2H-CuScO2 in #194; rigid-ion Morse (force field); volume: 12.7 Å³/atom; vs experiment: volume 12.78 Å³/atom (11 K, diffraction)